* ordered CdS0.5Se0.5 (space group R-3m), neutral sulfur antisite on the selenium site, 28-atom supercell: WC DOS within ~0.4 eV of EF 0.116 states/eV per atom
* Al4NiTi (space group Amm2), neutral interstitial carbon, 36-atom supercell: DFT (PBEsol) DOS within ~0.4 eV of EF 0.466 states/eV per atom
* Sc3LaN4 (space group Cmmm): RPBE calculated occupied-unoccupied gap 0.000 eV
* HfZrSSe3 (space group P3m1), under +0.75% of biaxial strain in the (0001) plane: PBE+D3(BJ) a 3.728 Å, cell parameter along the c axis 11.92 Å
* ilmenite TiCdO3 (space group R-3): DFT (PBEsol) V/N 11.7 Å³/atom; vs expt.: volume 11.85 Å³/atom (diffraction)
* Ga2Ag2SeS3 (space group C2): DFT (PBEsol) ω_max(Γ) of the simulation cell 355.9 cm-1, excess enthalpy over a mechanical mixture of I-42d AgGaS2 and I-42d AgGaSe2 2.618 meV/atom
* 2H-SiC (space group P63mc), (10-10) slab, 8.0 Å thick hydrogen-passivated film: hybrid DFT (HSE06) CBM depth below vacuum 1.63 eV
* NiCuTe2, (10-10)-cut slab, with a thickness of about 7 Å: DFT (PBEsol) DOS within ~0.2 eV of EF 0.861 states/eV per atom
* Mg2PCl (space group P3m1), (11-20) surface, 11.9 Å film: DFT (PBE) VBM depth below vacuum 5.00 eV
* stishovite (SiO2) (space group P42/mnm), (101) surface, 6.8 Å film: PBE+D4 CBM depth below vacuum 2.69 eV; vs expt.: SiO2 (phase not stated): electron affinity 0.9 eV
* AlIn2AsSb2 (space group P3m1), (11-20) slab, 9.0 Å thin film: DFT (PBEsol) VBM depth below vacuum 4.71 eV
* AlGa2N3 (space group Cm), neutral gallium monovacancy (site 1 of 4), 24-atom supercell: DFT (PBEsol) net spin magnetisation per cell 2.991 Bohr magnetons, largest single-site spin moment (m_max) 0.482 Bohr magnetons
* ZnCd2Te3 (space group P3m1): DFT (PBEsol) calculated widest gap in the density of states around EF 0.518 eV, calculated occupied-unoccupied gap 0.518 eV
* SnZnSb2 (space group Fdd2): DFT (PBEsol) V/N 31.1 Å³/atom
* AlB2N3 (space group Imm2), (100) slab, 8.2 Å thin film: DFT (PBE) VBM depth below vacuum 5.65 eV
* GeSi2N4 (space group I-42d): DFT (PBE) a 6.587 Å, cell parameter along the c axis 6.684 Å, density 4.233 g/cc, mean NN distance 1.769 Å, average distance between Ge and its 4 nearest neighbours 1.867 Å
* HgSe (space group P3221): HSE06@PBE calculated band-gap energy 1.51 eV; vs expt.: HgSe (F-43m): band gap 0.0 eV (zero-gap material)
* TiNbO4 (space group I-4m2): DFT (PBE) DOS within ~0.2 eV of EF 0.568 states/eV per atom, spin polarisation in the vicinity of the Fermi level 58.99 %, largest single-site spin moment (m_max) 0.311 Bohr magnetons
* Sn2ZrS4Se2 (space group P3m1), neutral tin interstitial, 36-atom supercell: PBE+D3(BJ) max. displacement of host atoms 0.342 Å
* Cu5Mg3 (space group Amm2), (010) slab, 17.9 Å thin film: DFT (PBE) (remark: doubtful: it includes the strain energy of another functional's geometry) E_surf 1.22 J m⁻²
* BiNaSeTe (space group R3m), neutral sodium monovacancy, 28-atom supercell: DFT (PBE) mean outward relaxation of the nearest neighbours around the defect 0.040 Å, max. displacement of host atoms 0.089 Å
* TiZrMgO5 (space group Amm2): LAK (remark: doubtful: it includes the strain energy of another functional's geometry) heat of formation -3.44 eV atom⁻¹
* NiFeAs4 (space group R-3m): RPBE DOS within ~0.2 eV of EF 0.573 states/eV per atom
* ordered HfTe1.5S1.5 (space group Pm), 2D sheet, 3-layer-thick film: r2SCAN+D3(BJ)-ATM (remark: doubtful) DOS within ~0.2 eV of EF 0.141 states/eV per atom